DFT results

Calculations on HgZn5S5Se (P3m1, no. 156) with WC yield an electron effective mass m* of 0.13 m₀.
With PBEsol, we obtain for lead manganese molybdenum oxide (Pb2MnMoO6) (I4/m, no. 87) (remark: doubtful) a magnetic moment per atom of 0.34 Bohr magnetons per atom.
With SevenNet-0 (machine-learned potential), we obtain for the Nb-W-Co compound Nb5W4Co (P4/mmm, no. 123) (remark: not the ground state) an atomic volume of 16.6 Å³/atom.
Calculations on the Sc-Ni-In compound Sc4Ni3In (R-3m, no. 166) with PET-OMat-S (machine-learned potential) yield a heat of formation of -0.44 eV/atom.
With HSE06, we obtain for MgCu5S5Se (P3m1) (+1.5% biaxial strain in the (0001) plane, other dimensions held) a calculated VBM–CBM gap of 0.00 eV.
Calculations on Pb4SSeTe2 (Cmmm, no. 65) with r2SCAN yield an atomic volume of 31.7 Å³/atom.
With PBEsol, we obtain for tantalum boride (TaB3) (R-3m, no. 166) a near-Fermi-level density of states (DOS, window half-width ≈ 0.2 eV) of 0.081 states/eV per atom.
Calculations on Pb3P2Se6 (P-3, no. 147) (+1% [1-100] uniaxial strain) with PBEsol yield an electron effective mass m* of 0.38 m₀.
With r2SCAN, we obtain for the Ru-Co-Au compound Ru4CoAu4 (I4/mmm, no. 139) (ε_biax = -3.6% in the (100) plane, all other strains zero) a near-Fermi-level density of states (DOS, window half-width ≈ 0.2 eV) of 0.798 states/eV per atom, a spin polarization near the Fermi level of -19.50 % and a largest local spin magnetic moment μ_spin of 2.129 Bohr magnetons.
With PBEsol, we obtain for zirconium indium nitride (Zr6In2N) (P4/mmm, no. 123) (-0.5% [110] uniaxial strain) a near-Fermi-level density of states (DOS, window half-width ≈ 0.2 eV) of 0.994 states/eV per atom, an energy difference ΔE with respect to the unstrained lattice of 0.209 meV/atom and a σ_uniaxial (tensile > 0) of -0.569 GPa.
Calculations on La2FeScSe6 (Fm-3m) with r2SCAN yield a near-Fermi-level density of states (DOS, window half-width ≈ 0.2 eV) of 0.547 states/eV per atom, a spin polarization near the Fermi level of -89.93 % and a largest local spin magnetic moment μ_spin of 0.985 Bohr magnetons.
Calculations on C13H9NSe (P212121) (at 2 GPa) with HSE06+D3(BJ) yield an atomic volume of 9.3 Å³/atom. As measured, C13H9NSe (P212121) at ambient pressure has a volume of 10.91 Å³/atom (163 K, diffraction).